First-principles data

At the DFT (PBE) level, Ta3Al5 (P4/mmm) shows a lattice constant a of 3.975 Å and a lattice constant c of 8.328 Å.
According to DFT (PBE), Sn2GeSi3N8 (Pm) has a lattice constant a of 8.072 Å, a lattice constant b of 3.116 Å, a lattice constant c of 8.087 Å, a density of 4.685 g/cm³, a mean distance to the nearest neighbour of 1.800 Å and a β of the conventional cell of 118.1 °.
At the r2SCAN meta-GGA level, aluminum substituting for cadmium in cadmium oxide (P4_2/mnm) (1 in 16) shows a lattice constant a of 6.044 Å, a lattice constant c of 3.614 Å, a mean distance from the doped site to its 4 nearest neighbours of 1.797 Å and a change in volume per atom of -2.797 %.
According to DFT-LDA, Ba4ICl7 (Pm) has a lattice constant a of 7.872 Å, a lattice constant b of 4.630 Å and a lattice constant c of 9.286 Å.
According to DFT-LDA, cadmium chromium sulfide (I4_1/amd) has a lattice constant a of 7.096 Å and a lattice constant c of 10.03 Å.
According to DFT (PBEsol), a (001) film of RhCo2 (about 12 Å thick ({110} on the underlying cubic axes)) has a lattice constant a of 2.581 Å, a lattice constant b of 3.539 Å, a mean distance to the nearest neighbour of 2.459 Å and a height between the outermost atoms of 9.909 Å.
At the DFT (PBEsol) level, antimony substituting for silicon (site 3 of 4) in GeSi4 (R-3m) (1 in 32) shows a lattice constant a of 3.893 Å, a lattice constant c of 47.44 Å, a mean distance from the doped site to its 4 nearest neighbours of 2.568 Å and a change in volume per atom of 1.169 %.
At the r2SCAN+D3(BJ) level, InGaSeTe (R3m) shows a lattice constant a of 4.047 Å and a lattice constant c of 25.35 Å.
According to PBE+D3(BJ), InGaSSe (R3m) has a lattice constant a of 3.804 Å and a lattice constant c of 24.00 Å.
At the DFT (PBEsol) level, selenium substituting for nitrogen (next to 3 Al and 1 Sc) in ScAlN2 (P3m1) (1 in 18) shows a lattice constant a of 3.352 Å, a lattice constant c of 5.265 Å, a mean distance from the doped site to its 4 nearest neighbours of 2.476 Å and a change in volume per atom of 4.412 %.
At the DFT (PBEsol) level, ilmenite-type manganese metagermanate (R-3) shows a lattice constant a of 5.021 Å and a lattice constant c of 14.38 Å. In experiments on it, a = 5.015 Å (ilmenite, high-pressure phase).
According to r2SCAN+D3(BJ), MgZnCl4 (P-4m2) has a lattice constant a of 3.758 Å and a lattice constant c of 10.42 Å.
According to DFT (PBEsol), In5AlAs6 (Cm) has a lattice constant a of 14.11 Å, a lattice constant b of 4.250 Å and a lattice constant c of 12.04 Å.
At the DFT (PBE) level, tin diselenide (P6_222) shows a lattice constant a of 7.466 Å, a lattice constant c of 8.014 Å, a density of 3.562 g/cm³, a mean distance to the nearest neighbour of 2.582 Å and a shortest distance between two atoms of 2.582 Å. As measured, SnSe2 (trigonal, P-3m1) has a density of 6.01 g/cm³.
According to DFT (PBEsol), Al4PN3 (P-43m) has a lattice constant a of 4.656 Å.
According to DFT-LDA, θ-Al2O3 (C2/m) has a lattice constant a of 11.72 Å, a lattice constant b of 2.898 Å, a lattice constant c of 5.597 Å, a density of 3.674 g/cm³, a mean distance to the nearest neighbour of 1.780 Å and a β of the conventional cell of 104.1 °. In the lab, it shows a = 11.86, c = 5.63 Å (powder, X-ray diffraction, on the paper's own axes) and a density of 3.56 g/cm³ (θ, monoclinic).
At the DFT (PBE) level, BeZnS2 (P3m1) (under -3% of biaxial strain in the (0001) plane) shows a lattice constant a of 3.531 Å and a lattice constant c of 6.116 Å.
At the rVV10 level, Hf3Zr2S9Se (Cm) shows a lattice constant a of 31.98 Å, a lattice constant b of 3.695 Å and a lattice constant c of 5.893 Å.
At the DFT (PBE) level, Ga substituting for Ni in Fe3CoNi2 (Pmmm) (1 in 12) shows a lattice constant a of 2.521 Å, a lattice constant b of 3.570 Å, a lattice constant c of 7.599 Å, a mean distance from the doped site to its 12 nearest neighbours of 2.562 Å and a change in volume per atom of 0.488 %.
According to r2SCAN meta-GGA, bismuth substituting for tin (site 2 of 2) in Li2Sn5 (P4/mbm) (5% Bi) has a lattice constant a of 10.26 Å, a lattice constant c of 3.147 Å, a mean distance from the doped site to its 10 nearest neighbours of 3.111 Å and a change in volume per atom of 1.118 %.
At the DFT (PBEsol) level, Hf6C5 (C2/m) shows a lattice constant a of 5.648 Å, a lattice constant b of 9.766 Å, a lattice constant c of 5.651 Å, a density of 12.78 g/cm³, a mean distance to the nearest neighbour of 2.231 Å and a β of the conventional cell of 109.5 °.
At the DFT (PBE) level, ScAl3N4 (Pmm2) shows a lattice constant a of 3.190 Å, a lattice constant b of 6.457 Å and a lattice constant c of 4.500 Å.
According to DFT (PBE), WMoGe2Si2 (Amm2) has a lattice constant a of 4.642 Å, a lattice constant b of 4.650 Å, a lattice constant c of 8.071 Å, a density of 9.174 g/cm³, a mean distance to the nearest neighbour of 2.644 Å and a mean distance from W to its 10 nearest neighbours of 2.681 Å.
At the DFT (PBE) level, Fe substituting for Mn in MnSiO4 (Cmmm) (1 in 6) shows a lattice constant a of 6.156 Å, a lattice constant b of 6.167 Å, a lattice constant c of 2.759 Å, a mean distance from the doped site to its 6 nearest neighbours of 1.885 Å and a change in volume per atom of -0.287 %.
At the DFT (PBEsol) level, PbCdSSe (R3m) shows a lattice constant a of 3.981 Å, a lattice constant c of 20.98 Å, a density of 7.450 g/cm³, a mean distance to the nearest neighbour of 2.816 Å and a shortest distance between two atoms of 2.719 Å.
At the DFT (PBEsol) level, Ca2GaSn (Amm2) shows a lattice constant a of 4.316 Å, a lattice constant b of 4.538 Å, a lattice constant c of 11.28 Å, a density of 4.038 g/cm³, a mean distance to the nearest neighbour of 2.971 Å and a shortest distance between two atoms of 2.753 Å.
At the DFT (PBE) level, cubic ruthenium ditelluride shows a lattice constant a of 6.461 Å, a density of 8.775 g/cm³, a mean distance to the nearest neighbour of 2.674 Å and a shortest distance between two atoms of 2.674 Å. In the lab, it shows a = 6.391 Å (pyrite) and a density of 9.066 g/cm³ (pyrite).
According to r2SCAN meta-GGA, carbon substituting for nitrogen (site 3 of 4) in YInN2 (Cmmm) (6.25% C) has a lattice constant a of 6.760 Å, a lattice constant b of 13.48 Å, a lattice constant c of 4.847 Å, a mean distance from the doped site to its 6 nearest neighbours of 2.406 Å and a change in volume per atom of 0.778 %.
According to DFT (PBE), Sn substituting for Sb in chalcostibite CuSbS2 (Pnma) (1 in 8) has a lattice constant a of 6.150 Å, a lattice constant b of 3.849 Å, a lattice constant c of 14.44 Å, a mean distance from the doped site to its 3 nearest neighbours of 2.674 Å and a change in volume per atom of 0.253 %.
According to PBE+D3(BJ), NbWSe4 (P-6m2) has a lattice constant a of 3.345 Å and a lattice constant c of 12.64 Å.
According to DFT (PBEsol), SiGe (Cc) has a lattice constant a of 11.74 Å, a lattice constant b of 6.775 Å, a lattice constant c of 6.462 Å and a β of the conventional cell of 90.03 °.
At the DFT (PBE) level, LaRu2P2 (I4/mmm) shows a lattice constant a of 4.048 Å, a lattice constant c of 10.89 Å, a density of 7.502 g/cm³, a mean distance to the nearest neighbour of 2.522 Å and a shortest distance between two atoms of 2.338 Å. In the lab, it shows a = 4.025, c = 10.662 Å (ThCr2Si2-type tetragonal, powder X-ray diffraction).